First-principles data

[PET-OMAD-S (machine-learned potential)] chalcopyrite magnesium silicon arsenide: shear modulus (Hill average) = 24.03 GPa, Young's modulus (Hill average) = 63.58 GPa, elastic constant C11 = 89.81 GPa, elastic constant C12 = 44.77 GPa, elastic constant C13 = 52.32 GPa, elastic constant C33 = 65.38 GPa
[PET-MAD-S 1.6 (machine-learned potential)] magnesium silver hafnium telluride (MgAg₂HfTe₄) [I4̄2m]: shear modulus (Hill average) = 6.60 GPa, Young's modulus (Hill average) = 18.81 GPa, elastic constant C11 = 47.49 GPa, elastic constant C12 = 40.33 GPa, elastic constant C13 = 39.50 GPa, elastic constant C33 = 45.71 GPa
[DFT (r2SCAN)] barium calcium ruthenium sulfide (Ba₂CaRuS₆) [I4/m]: shear modulus (Hill average) = 28.77 GPa, Young's modulus (Hill average) = 74.97 GPa, elastic constant C11 = 144.7 GPa, elastic constant C12 = 47.86 GPa, elastic constant C13 = 23.68 GPa
[DFT-PBEsol] HfTa₂Al₄ intermetallic [I4/mmm]: shear modulus (Hill average) = 93.72 GPa, Young's modulus (Hill average) = 231.3 GPa, elastic constant C11 = 244.0 GPa, elastic constant C12 = 112.5 GPa, elastic constant C13 = 78.92 GPa, elastic constant C33 = 275.8 GPa
[SevenNet-0 (machine-learned potential)] SrNiCu₂ intermetallic [R3̄m]: shear modulus (Hill average) = 24.76 GPa, Young's modulus (Hill average) = 65.30 GPa, elastic constant C11 = 148.3 GPa, elastic constant C12 = 69.53 GPa, elastic constant C13 = 16.26 GPa, elastic constant C33 = 83.08 GPa
[SevenNet-0 (machine-learned potential)] Sn₂SiGeO₈ [I4̄m2]: shear modulus (Hill average) = 77.69 GPa, Young's modulus (Hill average) = 204.3 GPa, elastic constant C11 = 312.7 GPa, elastic constant C12 = 71.66 GPa, elastic constant C13 = 129.8 GPa, elastic constant C33 = 395.6 GPa
[PET-OMAD-S+D3(BJ) (machine-learned potential)] KNaLi₂Be₄P₄ [C2/m]: shear modulus (Hill average) = 45.19 GPa, Young's modulus (Hill average) = 107.5 GPa, highest zone-centre vibration of the computed cell = 696.9 cm⁻¹, energy of mixing from NaLiBe2P2 and KLiBe2P2 in the P-3m1 structure = 11.29 meV/atom, Poisson's ratio (Hill average) = 0.189, longitudinal speed of sound in a polycrystal = 7.386 km/s
[MACE-MPA-0 (machine-learned potential)] TaAlB4 [P6/mmm]: shear modulus (Hill average) = 118.2 GPa, Young's modulus (Hill average) = 308.5 GPa, elastic constant C11 = 566.7 GPa, elastic constant C12 = 169.8 GPa, elastic constant C13 = 172.8 GPa, elastic constant C33 = 304.4 GPa
[PET-MAD-S 1.6 (machine-learned potential)] Ra2LaSbO6 [R-3]: shear modulus (Hill average) = 51.32 GPa, Young's modulus (Hill average) = 134.8 GPa, elastic constant C11 = 182.4 GPa, elastic constant C12 = 87.94 GPa, elastic constant C13 = 92.91 GPa, elastic constant C33 = 170.2 GPa
[DFT-PBEsol] anatase titanium(IV) oxide [I4₁/amd]: shear modulus (Hill average) = 57.22 GPa, Young's modulus (Hill average) = 156.0 GPa, elastic constant C11 = 357.5 GPa, elastic constant C12 = 153.2 GPa, elastic constant C13 = 148.8 GPa, elastic constant C33 = 192.6 GPa [measured: TiO2 (P42/mnm): shear modulus = 111.6 GPa (Hill average of measured elastic constants); TiO2 (phase not stated): Young's modulus = 283 GPa (298 K, isotropic average from single-crystal elastic constants)]
[PET-MAD-S 1.6 (machine-learned potential)] indium gallium antimonide (In₅GaSb₆) [C222]: shear modulus (Hill average) = 21.91 GPa, Young's modulus (Hill average) = 56.31 GPa, Poisson's ratio (Hill average) = 0.285, Vickers hardness (empirical estimate) = 3.308 GPa, longitudinal speed of sound in a polycrystal = 3.605 km/s, transverse speed of sound in a polycrystal = 1.976 km/s
[PET-OMAD-S (machine-learned potential)] MgSO4 [Cmcm]: shear modulus (Hill average) = 51.88 GPa, Young's modulus (Hill average) = 124.7 GPa, Poisson's ratio (Hill average) = 0.202, longitudinal speed of sound in a polycrystal = 6.812 km/s, transverse speed of sound in a polycrystal = 4.162 km/s, elastic Debye temperature = 613.0 K